{"compound": "PtNiZn₃", "space_group": "C2/c", "system": "(0 0 1)-oriented surface, 6.4 Å thin film", "method": "vdW-DF-cx", "density of states within about 0.2 eV of the Fermi level [states/eV per atom]": 0.475}
{"compound": "beta-gallium selenide", "space_group": "P6₃/mmc", "method": "HSE06+D3(BJ)", "computed widest gap near the Fermi level [eV]": 1.896, "computed gap between filled and empty levels [eV]": 1.896, "measured": "band gap 2.0 eV"}
{"compound": "Sr2SiO4", "space_group": "Fddd", "system": "(010) surface, 12.7 Å film", "method": "DFT-LDA", "electron affinity [eV]": 2.8}
{"compound": "In₃Al₂P₅", "space_group": "Cm", "method": "PET-MAD-S 1.6 (machine-learned potential)", "remark": "without LO-TO splitting", "top optical phonon [cm⁻¹]": 421}
{"compound": "TiFe₆Sn₆", "space_group": "P6/mmm", "system": "neutral Fe vacancy, 39-atom host supercell", "method": "r2SCAN meta-GGA", "remark": "not the ground state", "density of states within about 0.4 eV of the Fermi level [states/eV per atom]": 0.474, "spin polarisation near the Fermi level [%]": -23.86, "net spin moment of the cell [μB]": 43.59, "largest spin moment on one atom [μB]": 2.793}
{"compound": "barium tetrafluorobromate", "space_group": "I4̄", "system": "S at the F position (site 2 of 4), sublattice concentration 1/32", "method": "MS1", "computed widest gap near the Fermi level [eV]": 1.855, "computed gap between filled and empty levels [eV]": 1.611}
{"compound": "spinel GeCu₂O₄", "space_group": "I4₁/amd", "method": "HSE06 hybrid DFT", "computed widest gap near the Fermi level [eV]": 3.208, "computed gap between filled and empty levels [eV]": 3.208, "largest spin moment on one atom [μB]": 0.763, "measured": "ordered moment 0.89 μB (for Cu, roughly, at 2 K, by neutron diffraction, on a powder)"}
{"compound": "TiTaNb₂N₄", "space_group": "P4mm", "method": "PET-OMat-S (machine-learned potential)", "energy of formation [eV per atom]": -1.2}
{"compound": "Cd₂SeTe", "space_group": "Cm", "system": "neutral Cd self-interstitial, 32-atom supercell, elemental reference states", "method": "mBEEF", "remark": "doubtful: it includes the strain energy of another functional's geometry", "defect formation energy [eV]": 2.0}
{"compound": "Sc4Rh2AuCu", "space_group": "R-3m", "system": "Ni substituting for Cu, 1 in 4", "method": "HSE06 hybrid DFT", "density of states within about 0.4 eV of the Fermi level [states/eV per atom]": 0.460}
{"compound": "CaLaPd₂As₂", "space_group": "P3̄m1", "system": "neutral As vacancy, 24-atom host supercell", "method": "r2SCAN+SOC", "remark": "doubtful", "density of states within about 0.4 eV of the Fermi level [states/eV per atom]": 0.313}
{"compound": "hcp yttrium", "space_group": "P6₃/mmc", "system": "substitutional Ta atom, sublattice concentration 1/36", "method": "HSE06 hybrid DFT", "substitution energy [eV]": 1.6}
{"compound": "Pt₃PdNi₄", "space_group": "P4mm", "system": "(1 1 0)-oriented surface, 7.6 Å thin film", "method": "DFT (PBEsol)", "mean distance to the nearest neighbour [Å]": 2.494, "distance between the film's outermost nuclei [Å]": 5.798, "shortest distance between two atoms [Å]": 2.322}
{"compound": "Mo3MnAl2C2", "space_group": "P3m1", "system": "(11-20) surface, 4.4 Å film", "method": "DFT (PBEsol)", "computed band gap [eV]": 0.0}
{"compound": "K3NaAu2Sb2", "space_group": "Pm", "system": "Hg substituting for Au, 1 in 8", "method": "r2SCAN meta-GGA", "remark": "doubtful", "substitution energy [eV]": 0.9}
{"compound": "KRh₂P₂", "space_group": "I4/mmm", "system": "(1 0 0)-oriented surface, 3.9 Å thin film", "method": "r2SCAN+D3(BJ)-ATM", "work function [eV]": 4.4}